As measured, RbGdO2 (R-3m) has a volume of 17.79 Å³/atom (diffraction). Calculations on rhombohedral RbGdO2 (space group R-3m, #166) with PBEsol yield a volume of 17.3 Å³ per atom.

Calculations on a 2D sheet of orthorhombic InSbSe3 (space group Cmc21, #36) (1L nanosheet) with PET-MAD-S 1.6+D3(BJ) (machine-learned potential) yield a cleavage energy of 0.32 J/m².